{"formula": "CaAu2Se2 (calcium gold selenide)", "sg": "No. 164", "xc": "PET-OMAD-S (machine-learned potential)", "remark": "without LO-TO splitting", "highest optical phonon frequency at Γ [1/cm]": 185}
{"formula": "LaAu2ZnPb", "sg": "P4/nmm", "xc": "MACE-MPA-0 (machine-learned potential)", "remark": "without LO-TO splitting", "highest optical phonon frequency at Γ [1/cm]": 212}
{"formula": "Ni3GeTe4", "sg": "I-42m", "xc": "PET-OMat-S (machine-learned potential)", "remark": "without LO-TO splitting", "highest optical phonon frequency at Γ [1/cm]": 223}
{"formula": "MoCu3Te4 (molybdenum copper telluride)", "sg": "No. 215", "xc": "MACE-MPA-0 (machine-learned potential)", "remark": "without LO-TO splitting", "highest optical phonon frequency at Γ [1/cm]": 230}
{"formula": "Ta-Mo-Al-Ni compound Ta2Mo8AlNi", "sg": "No. 2", "xc": "EAM (force field)", "remark": "without LO-TO splitting", "highest optical phonon frequency at Γ [1/cm]": 303}
{"formula": "Pd2SiGe2", "sg": "No. 160", "xc": "PET-OMat-S (machine-learned potential)", "remark": "without LO-TO splitting", "highest optical phonon frequency at Γ [1/cm]": 377}
{"formula": "VTaCSe2", "sg": "P3m1", "xc": "rVV10", "remark": "without LO-TO splitting", "highest optical phonon frequency at Γ [1/cm]": 559}
{"formula": "Fe-Rh-In compound FeRh2In", "sg": "No. 123", "xc": "PBEsol", "remark": "without LO-TO splitting", "highest optical phonon frequency at Γ [1/cm]": 226}
{"formula": "BaSrPb2Te4 (barium strontium lead telluride)", "sg": "No. 10", "xc": "PBEsol", "remark": "without LO-TO splitting", "highest optical phonon frequency at Γ [1/cm]": 121}
{"formula": "Pt3Se4 (platinum selenide)", "sg": "No. 12", "xc": "PBEsol", "remark": "without LO-TO splitting", "highest optical phonon frequency at Γ [1/cm]": 216}
{"formula": "gray arsenic", "sg": "No. 166", "case": "+1% uniaxial deformation along [1-100]", "xc": "vdW-DF3-opt2", "remark": "without LO-TO splitting", "highest optical phonon frequency at Γ [1/cm]": 240, "experiment": "unstrained As (R-3m): highest zone-centre phonon 255.7 cm⁻¹ (single crystal, Raman scattering at room temperature)"}
{"formula": "Co2Au6Ni", "sg": "Fmmm", "xc": "PET-OMat-S (machine-learned potential)", "remark": "without LO-TO splitting", "highest optical phonon frequency at Γ [1/cm]": 202}
{"formula": "chlorine", "sg": "No. 64", "case": "pressure: 1.5 GPa", "xc": "HSE06+D3", "remark": "without LO-TO splitting", "highest optical phonon frequency at Γ [1/cm]": 554, "experiment": "Cl (Cmce) at ambient pressure: highest zone-centre phonon 539 cm⁻¹ (Raman spectroscopy)"}
{"formula": "ScLuO3 (scandium lutetium oxide)", "sg": "No. 167", "xc": "SevenNet-l3i5+D3(BJ) (machine-learned potential)", "remark": "without LO-TO splitting", "highest optical phonon frequency at Γ [1/cm]": 632}
{"formula": "Gd-Pd-Al-Ga compound Gd3Pd3AlGa2", "sg": "No. 38", "xc": "PET-OMat-S (machine-learned potential)", "remark": "without LO-TO splitting", "highest optical phonon frequency at Γ [1/cm]": 236}
{"formula": "Sc2Pd3ZnSi4", "sg": "P-4m2", "xc": "PBEsol", "remark": "without LO-TO splitting", "highest optical phonon frequency at Γ [1/cm]": 405}
{"formula": "SrP6", "sg": "Fddd", "xc": "PBEsol+D3(BJ)", "remark": "without LO-TO splitting", "highest optical phonon frequency at Γ [1/cm]": 422}
{"formula": "WAl2OF5", "sg": "I4mm", "xc": "PET-OMat-S (machine-learned potential)", "remark": "without LO-TO splitting", "highest optical phonon frequency at Γ [1/cm]": 880}
{"formula": "CaAlGe", "sg": "P-6m2", "xc": "PET-OMAD-S (machine-learned potential)", "remark": "without LO-TO splitting", "highest optical phonon frequency at Γ [1/cm]": 374}
{"formula": "LuAlC (lutetium aluminum carbide)", "sg": "No. 63", "xc": "PET-MAD-S 1.6 (machine-learned potential)", "remark": "without LO-TO splitting", "highest optical phonon frequency at Γ [1/cm]": 627}
{"formula": "Sc-Cu-Zn-Al compound ScCuZnAl", "sg": "No. 216", "xc": "HSE12", "remark": "without LO-TO splitting", "highest optical phonon frequency at Γ [1/cm]": 270}
{"formula": "In3AuSb4 (indium gold antimonide)", "sg": "No. 123", "xc": "PET-MAD-S 1.6 (machine-learned potential)", "remark": "without LO-TO splitting", "highest optical phonon frequency at Γ [1/cm]": 143}
{"formula": "Pb2CdTe3", "sg": "I4/mmm", "xc": "PBEsol", "remark": "without LO-TO splitting", "highest optical phonon frequency at Γ [1/cm]": 124}
{"formula": "Cd4GeTe5", "sg": "No. 166", "xc": "SevenNet-l3i5 (machine-learned potential)", "remark": "without LO-TO splitting", "highest optical phonon frequency at Γ [1/cm]": 129}